Simulation summary

TiSiC2 (space group R3m), +2% (0001) biaxial strain by GW (G0W0 from PBEsol) -> theoretical band gap 1.86 eV
t-ZrO2 by RPBE (remark: doubtful: it includes the strain energy of another functional's geometry) -> energy relative to the fluorite structure -44.22 meV/atom
Li8ZrO6 (space group R-3), external pressure of 9 GPa by PET-MAD-S 1.6 (machine-learned potential) -> volume 8.2 Å³ per atom
Ru2B3 (space group P6_3/mmc), +1% (10-10) biaxial strain by PET-MAD-S 1.6 (machine-learned potential) -> energy relative to the unstrained cell 3.611 meV/atom, mean in-plane stress, positive in tension 6.188 GPa
fluorite-type PtSn2 (space group Fm-3m) by r2SCAN+SOC -> density of states within about 0.2 eV of the Fermi level 0.315 states/eV per atom, mean Fermi velocity 8.732 10⁵ m/s
BeS2 (space group Cccm), +4.5% (001) biaxial strain by PET-OMat-S (machine-learned potential) -> volume 22.3 Å³ per atom
NiGaZn2 (space group P4/mmm), +1.5% (001) biaxial strain by GGA-PBE (remark: doubtful) -> mean Fermi velocity 7.088 10⁵ m/s, energy relative to the unstrained cell 1.387 meV/atom
tetragonal SrHfO3 (space group I4/mcm) by vdW-DF -> volume 14.3 Å³ per atom
AgFe2Co3O8 (space group R3m) by r²SCAN -> largest spin moment on one atom 4.020 μB
Sc2SeTe2, freestanding sheet by GGA-PBE (remark: doubtful) -> electron affinity 4.62 eV
LaScAl2N4 (space group R-3m) by PET-OMat-S (machine-learned potential) -> volume 11.4 Å³ per atom
Cs2PNO6 (space group Pm), (100) biaxial strain, ε_∥ = +2%, ε_⊥ = 0 by WC -> mean electron mass 1.07 electron masses
GeCrTe3 (space group R-3), -2% (0001) biaxial strain by PBE+D3(BJ) -> largest spin moment on one atom 2.786 μB, energy relative to the unstrained cell 7.638 meV/atom, mean in-plane stress, positive in tension -2.295 GPa [measured: unstrained GeCrTe3 (layered van der Waals crystal, ferromagnetic, R-3): ordered moment = 3 μB (single crystal, for Cr, 10 K, magnetization)]
Cu2SnSiO4 (space group P-3m1) by GGA-PBE -> density 5.329 g/cm³, mean distance to the nearest neighbour 1.946 Å, lattice constant a 3.189 Å, lattice constant c 11.96 Å, mean distance from the Sn site to its 6 nearest neighbours 2.262 Å
zinc-blende BeO by MACE-MPA-0 (machine-learned potential) -> energy of formation -2.89 eV per atom [measured: BeO (P63mc): formation enthalpy = -609.4 kJ/mol (298 K)]
PbVCSn (space group P3m1) by GGA-PBEsol -> net moment 0.45 μB per atom
InAlSb2 (space group P3m1), +2% uniaxial strain along [11-20] by GW (G0W0 from PBE) -> theoretical band gap 0.78 eV
β-GaS (space group P63/mmc), -0.75% uniaxial strain along [1-100] by PET-OMAD-S+D3(BJ) (machine-learned potential) -> volume 20.2 Å³ per atom [measured: unstrained GaS (P63/mmc): volume = 21.57 Å³/atom (diffraction)]
MgCdS2 (space group P3m1), +1% strain along [1-100], no Poisson relaxation by PBE+D2 -> theoretical smallest direct gap 1.874 eV
Sc2GaAl3N6 (space group Cm), uniaxial [001] strain of +1% by GGA-PBEsol -> energy relative to the unstrained cell 0.722 meV/atom, uniaxial stress, positive in tension 2.052 GPa
W2TeO9 (space group P4/mmm), +2% (001) biaxial strain by r²SCAN -> lattice constant a 3.867 Å, lattice constant c 11.33 Å, density 6.265 g/cm³, mean distance to the nearest neighbour 1.909 Å, shortest distance from Te to its first shell of neighbours 1.878 Å, longest distance from Te to its first shell of neighbours 1.934 Å
TiTaCo6 (space group P4/mmm) by RPBE -> density of states within about 0.2 eV of the Fermi level 1.179 states/eV per atom
fluorite-type CoSi2 by LDA -> density of states at the Fermi level 0.333 states/eV per atom, mean Fermi velocity 7.707 10⁵ m/s, shear modulus (Hill average) 75.57 GPa, Young's modulus (Hill average) 201.8 GPa, elastic constant C11 274.3 GPa, elastic constant C12 169.0 GPa [measured: Young's modulus = 160 GPa, C11 = 225 GPa (single crystal, 298 K, ultrasonic), C12 = 138 GPa (single crystal, 298 K, ultrasonic)]
Sn2F3I (space group Cmcm), uniaxial [100] strain of -0.5% by GGA-PBEsol -> lattice constant a 4.246 Å, lattice constant b 13.54 Å, lattice constant c 9.054 Å, density 5.376 g/cm³, mean distance to the nearest neighbour 2.395 Å, shortest distance from I to its first shell of neighbours 3.484 Å [measured: Sn2F3I (Cmcm): a = 4.371, b = 13.502, c = 9.34 Å (diffraction, on the paper's own axes)]